How well do first-principles methods describe ThGeO4 (I41/a)?

### Bulk modulus
| source | value | notes |
|---|---|---|
| r²SCAN | 189 GPa | calculated |
| r2SCAN+rVV10 | 194 GPa | calculated |
| lab | 184 GPa | scheelite |
| lab | 186 GPa | powder, synchrotron XRD in diamond-anvil cell |

### Lattice constant a
| source | value | notes |
|---|---|---|
| r²SCAN | 5.152 Å | calculated |
| lab | 5.138 Å | powder diffraction refinement |
| lab | 5.145 Å | scheelite type, X-ray diffraction |
| lab | 5.141 Å | scheelite |
| lab | 5.14 Å | scheelite |

### Lattice constant c
| source | value | notes |
|---|---|---|
| r²SCAN | 11.55 Å | calculated |
| lab | 11.537 Å | powder diffraction refinement |
| lab | 11.54 Å | scheelite |
| lab | 11.531 Å | scheelite (α) |

### Density
| source | value | notes |
|---|---|---|
| PBE0 | 8.04 g/cm³ | calculated |
| r²SCAN | 7.99 g/cm³ | calculated |
| r2SCAN+rVV10 | 8.05 g/cm³ | calculated |
| PBEsol | 8.09 g/cm³ | calculated |
| PBE | 7.83 g/cm³ | calculated |
| HSE06 | 8.05 g/cm³ | calculated |
| lab | 8.05 g/cm³ | scheelite (α), X-ray density |
| lab | 7.98 g/cm³ | scheelite (α), directly measured density |